PBEsol run on HfTi2N3 (space group P-3m1) finished: D_calc = 8.727 g/cc, average nearest-neighbour interatomic distance = 2.143 Å, cell parameter a = 3.060 Å, cell length c = 7.423 Å, average nearest-neighbor distance at the 6-coordinate Ti site = 2.134 Å
r²SCAN+D3(BJ) run on LaTe₂ (lanthanum ditelluride) (space group P6₃/mmc, hexagonal) finished: atomic volume = 38 Å³ per atom [experimental value: LaTe2 (P4/nmm): volume 31.74 Å³/atom (diffraction)]
PBE run on CaCu5 (space group P6/mmm) finished: D_calc = 6.433 g/cc, average nearest-neighbour interatomic distance = 2.584 Å, cell parameter a = 5.133 Å, cell length c = 4.048 Å, avg. 1NN shell distance (Cu site) = 2.528 Å [experimental value: a = 5.082, c = 4.078 Å (CaCu5 type)]
PBE run on Sr₂OsO₂S₂ (space group Imm2, orthorhombic) finished: D_calc = 5.871 g/cc, average nearest-neighbour interatomic distance = 2.314 Å, cell parameter a = 3.884 Å, b-axis length = 4.656 Å, cell length c = 14.44 Å, average nearest-neighbor distance at the 3-coordinate Os site = 1.974 Å
PBE+D3(BJ) run on InCu₇O₄ (space group C2/m, monoclinic), +0.75% isotropic strain within the (001) plane finished: theoretical lowest direct bandgap = 0.606 eV
PET-OMAD-S (machine-learned potential) run on Ba3Sn2 (space group P43212) finished: atomic volume = 38 Å³ per atom
PBE run on CoAl₃ (space group P4/mmm, tetragonal), uniaxial strain ∥ [100]: +1.2% finished: cell length c = 7.450 Å, D_calc = 4.071 g/cc, average nearest-neighbour interatomic distance = 2.546 Å, shortest Co–neighbor distance in the first coordination shell = 2.478 Å, largest Co–ligand distance in the first coordination shell = 2.787 Å, mean transverse normal strain = -0.314 %
PBE run on Ta₂TiC₃ (space group P3̄m1, trigonal), uniaxial strain ∥ [0001]: -1.2% finished: mean transverse normal strain = 0.291 %